First-principles data

compound; space group; system; functional; result; measured
HfGa; Pbcm; -; r2SCAN; volume 18.3 Å³/atom; volume = 18.35 Å³/atom (diffraction)
GdScO3; Ibca; -; HSE06; calculated least direct gap 5.26 eV; -
Sc15MgC8; P3m1, no. 156; -; r2SCAN; energy of formation -0.51 eV/atom; -
Tl3SbS3; R3m, no. 160; (11-23) surface plane; r2SCAN; surface energy 0.16 J/m2; -